Calculated properties

Task: estimate the a fit to the RPA's screening (on r2SCAN's bands) result for Ba2CdS3 (barium cadmium sulfide) [Pnma].
Answer: range-separation parameter μ 1.25 Å⁻¹

Task: estimate the r²SCAN result for GdCuO2 [R-3m].
Answer: largest local moment 6.86 μ_B, magnetisation μ_0M 0.00 T and E(lowest non-FM order) − E(FM) -4 meV per magnetic atom

Task: estimate the r²SCAN result for the (001) intermetallic ThHg2Sn surface [P4/mmm].
Answer: work function Φ 4.01 eV

Q: What does r2SCAN+rVV10 give for LiAu4F5 (lithium gold fluoride) [I4]?
A: The magnetic moment is 0.00 μB/atom.

Task: estimate the r²SCAN result for the (221) B2 TiCo surface [Pm-3m].
Answer: specific surface energy 2.63 J/m²

Task: estimate the diffusion Monte Carlo on cohesion (with LDA's fixed nodes, against r2SCAN) result for orthorhombic CaZrO3 [Pnma].
Answer: DMC correction to E_coh -0.08 eV/atom

Q: What does r2SCAN+rVV10 give for Ca2Al2O5 [Ima2]?
A: The G-modulus is 86 GPa and the elastic modulus (E) is 219 GPa.

Q: What does r²SCAN give for the (100) surface of Ca2BN2Cl [Pnma]?
A: The specific surface energy is 0.39 J/m².

Task: estimate the r2SCAN+U result for PdCr2O6 (palladium chromium oxide) [P42/mnm].
Answer: bulk modulus B_0 242 GPa

Q: What does HSE06 fit to orders, Monte Carlo give for V3MoO6 (vanadium molybdenum oxide) [R3] (transition: Néel)?
A: The Néel temperature from HSE06 energy mapping is 245 K.

Task: estimate the RPBE result for rock-salt HfN [Fm-3m] (compare: structure).
Answer: bandgap computed using the RPBE functional 0.00 eV
In experiments on it, the band gap is 0 eV (a metal, no gap).

Q: What does r²SCAN give for the (10-10) intermetallic Tc3Co surface [P63/mmc]?
A: The specific surface energy is 2.72 J/m².

Task: estimate the r²SCAN result for Rb3AuPb4 [Pmmn].
Answer: ρ 6.41 g cm⁻³, decomposition energy ΔE_d (compound minus competing phases) -37 meV atom⁻¹ and atomisation energy per atom 2.48 eV/atom

Q: What does r²SCAN give for the (151) surface of VCoB3 (vanadium cobalt boride) [Cmcm] (NM calculation)?
A: The specific surface energy is 2.74 J/m².

Q: What does r²SCAN give for BaAg2Al3 [P6/mmm]?
A: The ΔE_f is -0.26 eV/atom.

Task: estimate the GGA-PBEsol result for intermetallic AuGa [Pnma].
Answer: magnetic moment 0.00 μB/atom

Task: estimate the r²SCAN result for gurimite (Ba3V2O8).
Answer: V/N 15.9 Å3/atom
Measurements on Ba3V2O8 (R-3m) find a volume of 15.70 Å³/atom (diffraction).

Task: estimate the r²SCAN result for NbNiB3 (niobium nickel boride) [Cmcm].
Answer: ρ 6.93 g cm⁻³, decomposition energy ΔE_d (compound minus competing phases) 41 meV atom⁻¹, atomisation energy per atom 6.45 eV/atom and DOS(E_F) 0.55 per eV per atom

Task: estimate the r2SCAN+U result for 12R-Rb2LiFeF6 [R-3m].
Answer: ρ 4.05 g cm⁻³ and decomposition energy ΔE_d (compound minus competing phases) -9 meV atom⁻¹

Task: estimate the r²SCAN result for the (115) surface of Pd15Cu4Cd [P4/mmm].
Answer: specific surface energy 1.46 J/m²

Task: estimate the r²SCAN result for the (210) surface of K2LiInF6 [Fm-3m].
Answer: specific surface energy 0.50 J/m²

Task: estimate the diffusion Monte Carlo on cohesion (with LDA's fixed nodes) result for Na2MgCl4 (sodium magnesium chloride) [Pbam].
Answer: diffusion Monte Carlo cohesive energy 3.449 eV/atom

Task: estimate the r²SCAN result for the (100) zircon-type YAsO4 surface [I41/amd].
Answer: specific surface energy 0.71 J/m²

Q: What does r²SCAN give for half-Heusler ThRhSb?
A: The bulk modulus B_0 is 120 GPa.

Task: estimate the r2SCAN+U result for SrBiFeTiO6 [Pc].
Answer: magnetic moment 0.00 μB/atom

Task: estimate the r²SCAN result for the (11-20) KNaSO4 surface [P3m1].
Answer: specific surface energy 0.38 J/m²

Task: estimate the r2SCAN+rVV10 result for Cd(NH2)I [Pmma].
Answer: G-modulus 9 GPa and elastic modulus (E) 24 GPa

Task: estimate the r²SCAN result for hexagonal Co2Ge [P63/mmc].
Answer: largest local moment 1.57 μ_B, magnetisation μ_0M 0.00 T, magnitude of the spin polarisation of the Fermi-level density of states 0.00 % and E(lowest non-FM order) − E(FM) -39.6 meV per magnetic atom

Q: What does r²SCAN give for UCuP2 (uranium copper phosphide) [I4/mmm]?
A: The ΔE_f is -0.80 eV/atom.

Task: estimate the r²SCAN result for MnFeCo2 [P4/mmm].
Answer: DOS(E_F) 0.321 per eV per atom

Q: What does r2SCAN with the coupling to phonons give for ZrTaN (zirconium tantalum nitride) [P4/nmm]?
A: The linear specific heat coefficient at the r2SCAN level is 4.63 mJ/(mol K²).

Q: What does r2SCAN+rVV10 give for the (001) Ag2HgSiTeS3 surface [Cm] (remark: may be polar)?
A: The specific surface energy is 0.92 J/m².